compound  space group  experiment  theory  remark  result
LaGaTeO6  P312  -  r2SCANh  -  calculated direct band gap 5.20 eV; calculated Eg (with SOC) 5.06 eV; density ρ 6.01 g/cm^3; energy above the convex hull of competing phases -32 meV per atom
Sc6IrTe2  P-62m  -  r²SCAN  -  net magnetic moment μ 0.09 Bohr magnetons per atom
CaVSi2O6  C2/c  -  r²SCAN  -  maximum local magnetic moment 2.19 μB; net magnetization 0.00 T; ferromagnetic stabilization energy relative to the lowest competing magnetic order -94 meV per magnetic atom
Ta2VC2  R-3m  -  r2SCAN+rVV10  -  E_f -0.65 eV per atom
La3Al  P63/mmc  -  r²SCAN  the magnetic order is undecided  net magnetic moment μ 0.22 Bohr magnetons per atom
Cu2Al2SeS3  C2  -  r2SCAN+rVV10  -  net magnetic moment μ 0.00 Bohr magnetons per atom
KMgBi  P4/nmm  -  HSE  -  E_f -0.59 eV per atom
Cs4Ni3AlO8  P-4  -  r²SCAN  -  calculated direct band gap 1.19 eV
CoTa2O6  Pbca  CoTa2O6 (P42/mnm): volume 11.43 Å³/atom (diffraction)  a learned potential, on a structure that the potential relaxed and DFT didn't  -  volume of the MLFF-optimized structure without DFT optimization 11.74 Å³ per atom; formation energy from a machine-learning potential on its own relaxed structure without DFT relaxation -2.714 eV per atom; machine-learned force field energy above the hull of competing phases (MLFF-optimised geometry, not optimised by DFT) 22 meV per atom
RbInP2O7  P21/c  -  an optimally tuned hybrid with spin-orbit coupling  -  calculated band-gap energy 8.07 eV
TiVF6  Fm-3m  -  r2SCANh  -  E_f -3.62 eV per atom
GaAsO3  P-31c  -  r2SCAN+rVV10  -  volume 13.1 Å³ per atom